Task: estimate the DFT-LDA result for a (110) slab of tetragonal Sc2AlN3 in I4/mmm (11.0 Å thick film).
Answer: electron affinity 3.41 eV

Task: estimate the MACE-MPA-0 (machine-learned potential) result for a (101) slab of CuAl2-type CrSb2 in I4/mcm (10.8 Å thick film).
Answer: surface energy 0.47 J/m²

Task: estimate the GGA-PBEsol result for a neutral Pt vacancy in Ir2PtPdSi4 in Pm (32-atom cell).
Answer: density of states within about 0.4 eV of the Fermi level 0.176 states/eV per atom

Task: estimate the r²SCAN result for the (100) surface of BaAl4 in I4/mmm (11.4 Å film).
Answer: work function 3.51 eV

Q: What does PET-MAD-S 1.6 (machine-learned potential) give for monoclinic Sc3In2AlN6 in C2/m?
A: The shear modulus (Hill average) is 134.9 GPa and the Young's modulus (Hill average) is 330.2 GPa.

Task: estimate the WC result for a (10-10) slab of alpha-NiS (14.9 Å thick film).
Answer: density of states within about 0.2 eV of the Fermi level 0.737 states/eV per atom

Q: What does PET-OMat-S (machine-learned potential) give for TiW2VO8 in Cm?
A: The shear modulus (Hill average) is 47.36 GPa, the Young's modulus (Hill average) is 129.3 GPa and the highest zone-centre vibration of the computed cell is 886.0 cm⁻¹.

Task: estimate the GGA-PBE result for a (001) slab of cubic CoSbS in P213 (8.8 Å thick film).
Answer: surface energy 0.81 J/m²

Q: What does DFT-LDA give for a (10-10) slab of Pd3PtTe4 (approx. thickness 7 Å, S instead of the outermost Te) (remark: doubtful)?
A: The density of states within about 0.2 eV of the Fermi level is 0.726 states/eV per atom.

Q: What does GGA-PBEsol give for a (11-20) slab of trigonal Sn3SeTe2 in P-3m1 (8.7 Å thick film)?
A: The surface energy is 0.33 J/m².

Task: estimate the GGA-PBEsol result for an Al substitutional on Ge (site 2 of 2) in monoclinic Ge3SiO8 in C2 (substitution level 1/6).
Answer: substitution energy -0.89 eV

Q: What does MACE-MPA-0 (machine-learned potential) give for a neutral vacant Si site in rhombohedral CdSiAs2 in R3m (28-atom supercell, referenced to the pure elements)?
A: The defect formation energy is 0.18 eV.

Task: estimate the GGA-PBE result for a (100) slab of tetragonal CoGa3 in P42/mnm (9.4 Å thick film).
Answer: density of states within about 0.2 eV of the Fermi level 0.553 states/eV per atom

Task: estimate the GGA-PBEsol result for orthorhombic VNbO4 in Imm2.
Answer: net moment 0.33 μB per atom

Q: What does GGA-PBEsol give for a (001) slab of VNi2 (approx. thickness 8 Å, Ag instead of the outermost Ni)?
A: The mean distance to the nearest neighbour is 2.457 Å, the height between the outermost atoms is 7.129 Å and the distance from a replaced site to the nearest atom of the rest of the film is 2.773 Å.

Task: estimate the r²SCAN result for monoclinic Nb6O3Si2C in C2.
Answer: density of states within about 0.4 eV of the Fermi level 0.416 states/eV per atom

Task: estimate the optB88-vdW result for a (0001) slab of hexagonal ReRu3 in P63/mmc (4.3 Å thick film).
Answer: density of states within about 0.2 eV of the Fermi level 1.206 states/eV per atom

Q: What does rVV10 give for Pb2SO in Pmc21 (remark: doubtful: the cell and its end members may not have kept one structure)?
A: The energy of mixing from PbO and PbS in the Pbcm structure is 147.4 meV/atom.

Task: estimate the PBE0@PBE result for an O substitutional on F (3-fold site) in PbCl2-type SrF2 (substitution level 1/16) (remark: doubtful).
Answer: computed widest gap near the Fermi level 4.478 eV

Q: What does GGA-PBEsol give for a neutral vacant P site (site 4 of 5) in triclinic Ga4Al2P5Sb in P1 (24-atom supercell, referenced to the pure elements)?
A: The defect formation energy is 2.84 eV.

Q: What does GGA-PBEsol give for the (100) surface of CsCrCl3 in C2/m (18.6 Å film) (remark: not the ground state)?
A: The surface energy is 0.12 J/m².

Task: estimate the SevenNet-0 (machine-learned potential) result for a neutral vacant Te site in rhombohedral InGaTe2 in R-3m (28-atom supercell, referenced to the pure elements).
Answer: defect formation energy 0.84 eV

Q: What does GGA-PBEsol give for tetragonal YRu2P2 in I4/mmm?
A: The volume is 15.3 Å³ per atom.

Q: What does GGA-PBE give for a neutral vacant S site in monoclinic CuAlSSe in Cm (36-atom supercell, -2.25% in-plane biaxial strain, (11-20)-oriented in the ordered crystal's frame)?
A: The mean outward shift of the defect site's first shell of neighbours is -0.603 Å and the largest shift of a host atom is 0.659 Å.

Task: estimate the GGA-PBE result for a (100) slab of tetragonal Cu2CdGeSe4 (11.5 Å thick film).
Answer: ionization potential 5.44 eV

Task: estimate the GGA-PBE result for hexagonal LiCoO2 in P63mc.
Answer: volume 8.3 Å³ per atom
In experiments on LiCoO2 (R-3m), the volume is 8.04 Å³/atom (298 K, diffraction).

Q: What does BLYP give for a (100) slab of orthorhombic LaTe2 in Pma2 (15.8 Å thick film) (remark: doubtful: it includes the strain energy of another functional's geometry)?
A: The surface energy is 0.33 J/m².

Task: estimate the SevenNet-0 (machine-learned potential) result for trigonal CdHgS2 in P3m1.
Answer: energy of formation -0.38 eV per atom

Task: estimate the WC result for a (110) slab of tetragonal RuCoSi2 in P4/mmm (8.1 Å thick film).
Answer: computed band gap 0.00 eV

Q: What does PBE+D3(BJ) give for a freestanding sheet of rhombohedral BiSbSe3 in R3m (2L)?
A: The cleavage energy is 0.41 J/m².

Q: What does GGA-PBE give for normal spinel Zn2SnO4 in Fd-3m?
A: The shear modulus (Hill average) is 46.92 GPa, the Young's modulus (Hill average) is 127.4 GPa, the elastic constant C11 is 181.8 GPa, the elastic constant C12 is 133.6 GPa, the elastic constant C44 is 73.09 GPa and the Poisson's ratio (Hill average) is 0.358.

Q: What does GGA-PBEsol give for the (101) surface of Li4WO4 in I4/m (11.6 Å film)?
A: The work function is 2.88 eV.